First-principles data

- MnFeCoNi5 (Pmm2), (001)-plane biaxial strain: +3.6%: WC density of electronic states g(E) within roughly 0.2 eV on either side of the Fermi level 0.780 states/eV per atom, spin polarisation in the vicinity of the Fermi level -25.75 %, largest on-site spin moment 3.087 μ_B
- GeSi2 (P-3m1): DFT-PBE theoretical smallest direct gap 1.088 eV
- Si (Ia-3): WC V/N 18.1 Å3/atom; vs observed: volume = 18.26 Å³/atom (diffraction)
- ordered Nb0.5Ta0.5N (Imm2): HSEsol theoretical energy gap 0.00 eV
- ordered Hf0.75Ti0.25O2 (Immm), (001)-plane biaxial strain: +2.25%: DFT-PBEsol orientationally averaged effective hole mass (harmonic average) 1.965 m0, mean biaxial stress (tension positive) 12.25 GPa
- InTeI (P21/c): GLLB-SC orientationally averaged effective hole mass (harmonic average) 0.567 m0
- rock-salt barium sulfide (Fm-3m), (001)-plane biaxial strain: +1.5%: WC (remark: doubtful) average electron effective mass 0.40 m0
- YBiAl2O6 (P-3m1): DFT-PBE average electron effective mass 0.44 m0
- rock-salt chromium nitride (Fm-3m): optB86b-vdW (remark: not the ground state) density of states at the Fermi level 1.596 states/eV per atom, average electron speed at the Fermi level 1.902 10⁵ m/s, spin polarisation in the vicinity of the Fermi level 73.47 %, largest on-site spin moment 2.208 μ_B; vs observed: ordered moment = 2.4 μB (for Cr, in the orthorhombic phase below the Néel point, by neutron diffraction)
- Ba3Zr2S7 (I4/mmm), (001)-plane biaxial strain: -2.4%: DFT-PBE average electron effective mass 0.22 m0
- HfMoCN (P3m1), (0001)-plane biaxial strain: +3%: PET-OMat-S (machine-learned potential) strain energy per atom 29.26 meV/atom, mean biaxial stress (tension positive) 13.69 GPa
- WMo3S8 (Pmm2): GLLB-SC (remark: doubtful) average electron effective mass 0.75 m0